HgCdGeS4 (I-4) by r²SCAN+rVV10 → formation energy from the elements -0.5 eV per atom
TbMgNi4 (F-43m) by r2SCAN → formation energy from the elements -0.4 eV per atom
KBaScGe2O7 (P-1, #2) by r2SCAN → formation energy from the elements -2.6 eV per atom
Ba2AuAl (P21/m, #11) by r2SCAN → formation energy from the elements -0.5 eV per atom
ThNBr (P4/nmm) by r2SCAN → formation energy from the elements -2.2 eV per atom
tetragonal Pt3Al (P4/mbm, #127) by r2SCAN → formation energy from the elements -0.7 eV per atom; vs experimental value: formation enthalpy -280 kJ/mol, or -0.7255 eV/atom (quoted from the de Boer 1988 and Pretorius 1991 compilations)
Zr3Rh4Cd2 (I4/mmm, #139) by r²SCAN+rVV10 → formation energy from the elements -0.7 eV per atom
CaYPd2 (P1, #1) by r2SCAN → formation energy from the elements -0.8 eV per atom
KBaScSi2O7 (P21/m, #11) by r2SCAN → formation energy from the elements -3.2 eV per atom
BaNiSi (Pnma) by r2SCAN → formation energy from the elements -0.5 eV per atom
kyawthuite (bismuth antimonate) by optB86b-vdW → formation energy from the elements -1.5 eV per atom
LiYTe2 (I-42d, #122) by r²SCAN+rVV10 → formation energy from the elements -1.3 eV per atom